First-principles data

Within GGA-PBEsol, Ra2Mg4Se3S3 (C2) is found to have a polycrystalline longitudinal sound velocity of 4.270 km/s, a S-wave velocity of the polycrystalline material of 2.394 km/s and a Debye temperature from elastic constants of 271.8 K.
Mg3ZnGe4O12 (C2) was studied in GGA-PBEsol, where its polycrystalline longitudinal sound velocity equals 6.645 km/s, its S-wave velocity of the polycrystalline material equals 3.664 km/s and its Debye temperature from elastic constants equals 547.1 K.
Within SevenNet-0 (machine-learned potential), MgYScAl (F-43m) is found to have a polycrystalline longitudinal sound velocity of 5.229 km/s, a S-wave velocity of the polycrystalline material of 2.583 km/s and a Debye temperature from elastic constants of 303.7 K.
WVGeSi3 (Cm) was studied in GGA-PBEsol, where its polycrystalline longitudinal sound velocity equals 7.120 km/s, its S-wave velocity of the polycrystalline material equals 4.452 km/s and its Debye temperature from elastic constants equals 615.2 K.
Within GGA-PBEsol, Rb2Sc2F4BrCl3 (I4mm) is found to have a polycrystalline longitudinal sound velocity of 4.863 km/s, a S-wave velocity of the polycrystalline material of 2.703 km/s and a Debye temperature from elastic constants of 313.9 K.
Zr2AlB6 (R-3m) was studied in GGA-PBEsol, where its polycrystalline longitudinal sound velocity equals 9.636 km/s, its S-wave velocity of the polycrystalline material equals 6.069 km/s and its Debye temperature from elastic constants equals 934.2 K.
half-Heusler LuNiSb (F-43m) (at 8 GPa) was studied in PET-OMAD-S (machine-learned potential), where its polycrystalline longitudinal sound velocity equals 4.610 km/s, its S-wave velocity of the polycrystalline material equals 2.474 km/s and its Debye temperature from elastic constants equals 310.8 K. As measured, LuNiSb (F-43m) at ambient pressure has a longitudinal speed of sound of 4.5 km/s (polycrystal, 295 K, ultrasonic pulse measurement) and a transverse speed of sound of 2.585 km/s (polycrystal, 295 K, ultrasonic pulse measurement).
Within HSE03, PbFe2S4 (I4/m) is found to have a polycrystalline longitudinal sound velocity of 2.815 km/s, a S-wave velocity of the polycrystalline material of 1.736 km/s and a Debye temperature from elastic constants of 198.0 K.
ordered Sr1.5Ca0.5Pt3Zn (R3m) was studied in GGA-PBEsol, where its polycrystalline longitudinal sound velocity equals 3.925 km/s, its S-wave velocity of the polycrystalline material equals 2.044 km/s and its Debye temperature from elastic constants equals 255.2 K.
Within GGA-PBEsol, RhCo3Pt2 (P2/m) is found to have a polycrystalline longitudinal sound velocity of 5.287 km/s, a S-wave velocity of the polycrystalline material of 2.901 km/s and a Debye temperature from elastic constants of 412.6 K.
Ag3Co (I4/mmm) was studied in GGA-PBEsol (remark: not the ground state), where its polycrystalline longitudinal sound velocity equals 4.194 km/s, its S-wave velocity of the polycrystalline material equals 1.975 km/s and its Debye temperature from elastic constants equals 266.7 K.
Within GGA-PBEsol, ordered Hf0.5Zr0.5TaSi (Cm) is found to have a polycrystalline longitudinal sound velocity of 5.528 km/s, a S-wave velocity of the polycrystalline material of 3.291 km/s and a Debye temperature from elastic constants of 421.7 K.
Ag7Al (Fm-3m) was studied in PET-OMat-S (machine-learned potential), where its polycrystalline longitudinal sound velocity equals 3.661 km/s, its S-wave velocity of the polycrystalline material equals 1.646 km/s and its Debye temperature from elastic constants equals 213.0 K.
Within SevenNet-l3i5 (machine-learned potential), Ni3InC (Pm-3m) is found to have a polycrystalline longitudinal sound velocity of 5.448 km/s, a S-wave velocity of the polycrystalline material of 2.419 km/s and a Debye temperature from elastic constants of 359.4 K.
Within GGA-PBEsol, Ti3MoWAl (I4/mmm) is found to have a polycrystalline longitudinal sound velocity of 5.450 km/s, a S-wave velocity of the polycrystalline material of 2.694 km/s and a Debye temperature from elastic constants of 359.8 K.
Within GGA-PBEsol, YMnAl2 (Cmcm) is found to have a polycrystalline longitudinal sound velocity of 5.732 km/s, a S-wave velocity of the polycrystalline material of 3.283 km/s and a Debye temperature from elastic constants of 412.3 K.
VRuRhZn (F-43m) was studied in MACE-MPA-0 (machine-learned potential), where its polycrystalline longitudinal sound velocity equals 5.688 km/s, its S-wave velocity of the polycrystalline material equals 2.709 km/s and its Debye temperature from elastic constants equals 379.9 K.
AlYGaSn (Pmmm) was studied in GGA-PBEsol, where its polycrystalline longitudinal sound velocity equals 4.505 km/s, its S-wave velocity of the polycrystalline material equals 2.507 km/s and its Debye temperature from elastic constants equals 301.9 K.
Within GGA-PBEsol, MoTa2VC2 (Pm) is found to have a polycrystalline longitudinal sound velocity of 6.188 km/s, a S-wave velocity of the polycrystalline material of 3.459 km/s and a Debye temperature from elastic constants of 493.4 K.
Within HSE, Sc6In2GaS3 (C2/m) is found to have a polycrystalline longitudinal sound velocity of 5.763 km/s, a S-wave velocity of the polycrystalline material of 3.318 km/s and a Debye temperature from elastic constants of 402.6 K.
TaNiSi (C2/m) was studied in GGA-PBEsol, where its polycrystalline longitudinal sound velocity equals 5.694 km/s, its S-wave velocity of the polycrystalline material equals 2.953 km/s and its Debye temperature from elastic constants equals 416.4 K.
Within MACE-MPA-0 (machine-learned potential), Mg2ScAu (F-43m) is found to have a polycrystalline longitudinal sound velocity of 4.295 km/s, a S-wave velocity of the polycrystalline material of 2.292 km/s and a Debye temperature from elastic constants of 281.6 K.
CdY3N (Pm-3m) was studied in PET-MAD-S 1.6 (machine-learned potential), where its polycrystalline longitudinal sound velocity equals 5.395 km/s, its S-wave velocity of the polycrystalline material equals 3.181 km/s and its Debye temperature from elastic constants equals 373.3 K.
Within rigid-ion Morse (force field), Ba6GeO8 (Fm-3m) is found to have a polycrystalline longitudinal sound velocity of 4.422 km/s, a S-wave velocity of the polycrystalline material of 2.525 km/s and a Debye temperature from elastic constants of 306.6 K.